Simulation summary

Calculations on Ag2 Cd1 Pb1 S2 Se2 (Fmm2, #42) with r2SCAN meta-GGA yield a volume of 27 Å³ per atom.
Calculations on TiSe2 (P63mc) (+0.8% biaxial strain in the (0001) plane) with DFT-LDA yield a volume of 20 Å³ per atom. Experiment gives unstrained TiSe2 (P-3m1) a volume of 21.60 Å³/atom (diffraction).